[r2SCAN+U+rVV10] VO [Pmmn]: atomic volume = 9.9 Å3/atom [lab value: VO (Fm-3m): volume = 8.57 Å³/atom (diffraction)]
[r2SCAN meta-GGA] LaMg₅Ni₂ [Immm, no. 71]: atomic volume = 20.7 Å3/atom